Simulation summary

We ran PBE+D3 on Bi3FeMo2O12 in C2/c (remark: D3 may have made this false; of the electrons alone, at long wavelengths) and found that its refractive index is 2.52 and its birefringence is 0.177. When rock-salt LiBr in Fm-3m (on the r2SCAN structure) is calculated with r2SCAN with independent particles and r2SCAN's gap, at 589 nm, the refractive index is 1.88 and the birefringence is 0.000. When it is measured, the refractive index is 1.784 (at 589 nm, 298 K). We ran r2SCAN meta-GGA on hardystonite (Ca₂ZnSi₂O₇) (remark: of the electrons alone, at long wavelengths) and found that its refractive index is 1.70 and its birefringence is 0.00967. Measurements on it find a refractive index of 1.657 (at 589 nm, along c). We ran r2SCAN meta-GGA on wurtzite zinc(II) sulfide (remark: of the electrons alone, at long wavelengths) and found that its refractive index is 2.30 and its birefringence is 0.0305. Measurements on ZnS (phase not stated) find a refractive index of 2.37 (single value). Measurements on ZnS (wurtzite, P63mc) find a size of the birefringence of 0.004 (single crystal, at 1400 nm). When beta-gallia in C2/m is calculated with HSEsol (remark: of the electrons alone, at long wavelengths), the refractive index is 1.89 and the birefringence is 0.0352. Experiment gives it a refractive index of 1.88 (single crystal, at 980 nm, higher of two values). We ran r2SCAN meta-GGA on double perovskite strontium yttrium niobate (structure relaxed with r2SCAN+rVV10) (remark: of the electrons alone, at long wavelengths) and found that its refractive index is 2.06 and its birefringence is 0.0106. When inverse perovskite barium lithium fluoride is calculated with BLYP (remark: of the electrons alone, at long wavelengths), the refractive index is 1.58 and the birefringence is 0.000. In the lab, it shows a refractive index of 1.544 (at 632.8 nm). When BaY₂ZnO₅ in Pnma is calculated with B3LYP (remark: of the electrons alone, at long wavelengths), the refractive index is 1.98 and the birefringence is 0.0174. When wolframite-type magnesium tungsten oxide is calculated with BLYP (remark: of the electrons alone, at long wavelengths), the refractive index is 2.07 and the birefringence is 0.235. Experimentally, it has a refractive index of 2.0478 (at 633 nm, middle principal value, prism coupler). We ran revPBE+D3 on spinel zinc chromite (remark: of the electrons alone, at long wavelengths) and found that its refractive index is 2.44 and its birefringence is 0.000. We ran r2SCAN+rVV10 with independent particles and G0W0's gap, at 589 nm on aluminium antimonide (structure relaxed with r2SCAN+rVV10) and found that its refractive index is 3.54 and its birefringence is 0.000. As measured, it has a refractive index of 3.445 (at the band-gap energy). When 1:2 ordered perovskite barium magnesium niobium oxide is calculated with DFT (PBEsol) (remark: of the electrons alone, at long wavelengths), the refractive index is 2.22 and the birefringence is 0.0379. When 3C-carborundum (at the r2SCAN geometry) is calculated with r2SCAN with independent particles and HSE06's gap, at 589 nm, the refractive index is 2.54 and the birefringence is 0.000. In experiments on it, the refractive index is 2.64 (β (zincblende)). In experiments on SiC (α (4H or 6H)), the size of the birefringence is 0.043 (single crystal, at 589 nm). When ZnAl2O4 spinel in Fd-3m is calculated with revPBE+D3 (remark: of the electrons alone, at long wavelengths), the refractive index is 1.85 and the birefringence is 0.000. Experiment gives it a refractive index of 1.805 (at 589 nm). We ran DFT (PBEsol) on ilmenite nickel titanium oxide (remark: of the electrons alone, at long wavelengths) and found that its refractive index is 3.16 and its birefringence is 0.0526. We ran DFT (PBEsol) on barium magnesium tantalum oxide in P-3m1 (remark: of the electrons alone, at long wavelengths) and found that its refractive index is 2.16 and its birefringence is 0.0263. We ran r2SCAN meta-GGA on γ-cuprous iodide in F-43m (structure relaxed with r2SCAN+rVV10) (remark: of the electrons alone, at long wavelengths) and found that its refractive index is 2.40 and its birefringence is 0.000. In the lab, it shows a refractive index of 2.437 (at 488 nm). We ran r2SCAN+D3 on fluorite-type strontium difluoride (remark: of the electrons alone, at long wavelengths) and found that its refractive index is 1.47 and its birefringence is 0.000. When SrF2 (Fm-3m) is measured, the refractive index is 1.459 (at 300 nm). We ran r2SCANh on NaClO3 in P213 (remark: of the electrons alone, at long wavelengths) and found that its refractive index is 1.51 and its birefringence is 0.000. When NaClO3 (P213) is measured, the refractive index is 1.5151 (G0_3, at 589 nm). When spinel cadmium dichromium tetraoxide (lattice parameters and atomic positions from r2SCAN+U) is calculated with r2SCAN+U with independent particles and r2SCAN+U's gap, at 589 nm, the refractive index is 2.37 and the birefringence is 0.000. When rock-salt potassium fluoride is calculated with DFT (PBEsol) (remark: of the electrons alone, at long wavelengths), the refractive index is 1.42 and the birefringence is 0.000. Experimentally, it has a refractive index of 1.355 (long-wavelength limit, n infinity). When Bi2Mo3O12 in P21/c is calculated with HSEsol (remark: of the electrons alone, at long wavelengths), the refractive index is 2.18 and the birefringence is 0.124. When T′-neodymium copper oxide (lattice parameters and atomic positions from r2SCAN+U) is calculated with r2SCAN+U with independent particles and r2SCAN+U's gap (remark: at long wavelengths), the refractive index is 2.38 and the birefringence is 0.427. When orthorhombic tin(II) sulfide in Pnma is calculated with r2SCAN+rVV10 (remark: of the electrons alone, at long wavelengths), the refractive index is 3.53 and the birefringence is 0.262. Experiment gives SnS (Pnma) a refractive index of 3.6 (single crystal, doped, infrared reflectivity). When scheelite-type europium(II) tungstate is calculated with PBE0 (remark: of the electrons alone, at long wavelengths), the refractive index is 1.92 and the birefringence is 0.0141. We ran r2SCAN meta-GGA on TbPO4 in I41/amd (on the r2SCAN+rVV10 structure) (remark: of the electrons alone, at long wavelengths) and found that its refractive index is 1.77 and its birefringence is 0.0979. Measurements on it find a refractive index of 1.677 (at 589 nm, in the basal plane). When β-cadmium diphosphide in P4₃2₁2 (at the r2SCAN geometry) is calculated with DFT (PBEsol) (remark: on the structure from r²SCAN, of the electrons alone, at long wavelengths), the refractive index is 3.20 and the birefringence is 0.106. Experimentally, it has a refractive index of 3.422 (single crystal, at 632.8 nm, in the basal plane, 293 K). When trirutile zinc tantalate (crystal structure from r2SCAN with D4 dispersion) is calculated with r2SCAN meta-GGA (remark: of the electrons alone, at long wavelengths), the refractive index is 2.26 and the birefringence is 0.0792. When barium pentatitanate in P2₁/c is calculated with revPBE+D3 (remark: of the electrons alone, at long wavelengths), the refractive index is 2.43 and the birefringence is 0.0743. When potassium metaperiodate in I4₁/a is calculated with revPBE+D3 (remark: of the electrons alone, at long wavelengths), the refractive index is 1.64 and the birefringence is 0.0356. In the lab, it shows a refractive index of 1.6205 (tetragonal, at 589 nm). When alpha′-NaV₂O₅ is calculated with PBE+D3 (remark: of the electrons alone, at long wavelengths), the refractive index is 2.73 and the birefringence is 1.32. We ran PBE+D3 on tremolite Ca₂Mg₅Si₈O₂₂(OH)₂ (remark: of the electrons alone, at long wavelengths) and found that its refractive index is 1.66 and its birefringence is 0.0360. In experiments on it, the refractive index is 1.62 (tremolite, at 589 nm, single value for birefringent crystal) and the size of the birefringence is 0.0265 (tremolite, single crystal).